Computed values

When RbLuS2 in #194 is calculated with PET-OMat-S (machine-learned potential) (remark: without LO-TO splitting), the top zone-centre optical mode is 285 1/cm.
We ran r2SCAN on In6PSb5 in #21 (remark: without LO-TO splitting) and found that its top zone-centre optical mode is 285 1/cm.
When ScZn2SbO6 in #146 is calculated with PBEsol (remark: without LO-TO splitting), the top zone-centre optical mode is 696 1/cm.
We ran r²SCAN+rVV10 on SrIn2I4 in #12 ((010) biaxial strain, ε = -0.8%) (remark: without LO-TO splitting) and found that its top zone-centre optical mode is 137 1/cm.
When TiPt2S2Se4 in #156 (keeping the HfPt2S2Se4 lattice) is calculated with r²SCAN+D3(BJ) (remark: without LO-TO splitting), the top zone-centre optical mode is 320 1/cm.
We ran PBEsol on wolframite-type GaTaO4 in P2/c (remark: without LO-TO splitting) and found that its top zone-centre optical mode is 821 1/cm.
Experimentally, Ge3N4 (Fd-3m) at ambient pressure has a highest zone-centre phonon of 854 cm⁻¹ (polycrystal, Raman). We ran r2SCAN on spinel Ge3N4 (at 10 GPa) (remark: without LO-TO splitting) and found that its top zone-centre optical mode is 904 1/cm.
When CoCuAl2 in #67 is calculated with PET-OMat-S (machine-learned potential) (remark: without LO-TO splitting), the top zone-centre optical mode is 501 1/cm.
We ran r2SCAN on Mg3BN3 in #194 ((0001) biaxial strain, ε = -0.75%) (remark: without LO-TO splitting) and found that its top zone-centre optical mode is 1855 1/cm.
When BaAl2O4 in #182 is calculated with B3LYP+SOC (remark: doubtful: the result may have an error that comes from the set-up or the analysis; without LO-TO splitting), the top zone-centre optical mode is 956 1/cm.
We ran r2SCAN on LaN in #216 (remark: without LO-TO splitting) and found that its top zone-centre optical mode is 331 1/cm.
When Sc3As2S in #71 ((100) biaxial strain, ε = -2%) is calculated with PBEsol (remark: without LO-TO splitting), the top zone-centre optical mode is 315 1/cm.
We ran SevenNet-l3i5 (machine-learned potential) on Mg4Sc4ZnAg in #65 (remark: doubtful: it relaxed to a cell whose proportions differ from the given one's by over 8%; without LO-TO splitting) and found that its top zone-centre optical mode is 206 1/cm.
When MnVCo6Si4 in C2/m is calculated with PBEsol (remark: without LO-TO splitting), the top zone-centre optical mode is 373 1/cm.
We ran r2SCAN on AuCu3Zn4 in #123 (under +3% shear between [100] and [001]) (remark: without LO-TO splitting) and found that its top zone-centre optical mode is 216 1/cm.
When MoAlB4 in #191 is calculated with MACE-MPA-0 (machine-learned potential) (remark: without LO-TO splitting), the top zone-centre optical mode is 843 1/cm.
When ReIn in #191 is calculated with HISS (remark: without LO-TO splitting), the top zone-centre optical mode is 261 1/cm.
When Ba4MgAl in #123 is calculated with PBEsol (remark: without LO-TO splitting), the top zone-centre optical mode is 169 1/cm.
As measured, ZnO (P63mc) has a highest zone-centre phonon of 552 cm⁻¹ (the silent B1 mode, at 10 K, by inelastic neutron scattering, on a single crystal). We ran PBEsol on ZnO in R3m (+4.5% uniaxial strain along [0001]) (remark: without LO-TO splitting) and found that its top zone-centre optical mode is 533 1/cm.
Experimentally, unstrained AgNCO (P21/m) has a highest zone-centre phonon of 2152 cm⁻¹ (powder, FT-IR absorption). We ran LDA on AgNCO in #11 (biaxially strained by +2% in the (001) plane, cell otherwise fixed) (remark: without LO-TO splitting) and found that its top zone-centre optical mode is 2263 1/cm.
We ran PBEsol on MgMoN2 in P63/mmc (remark: without LO-TO splitting) and found that its top zone-centre optical mode is 781 1/cm.
In the lab, CoSi (P213) shows a highest zone-centre phonon of 420 cm⁻¹ (single crystal, infrared reflectivity). We ran PBEsol on CoSi in P63/mmc (remark: without LO-TO splitting) and found that its top zone-centre optical mode is 357 1/cm.
We ran r2SCAN on AcKSe2 in R-3m (-3% biaxial strain in the (0001) plane, other dimensions held) (remark: without LO-TO splitting) and found that its top zone-centre optical mode is 158 1/cm.
When CaY2Zn2Au in #107 is calculated with PBEsol (remark: without LO-TO splitting), the top zone-centre optical mode is 199 1/cm.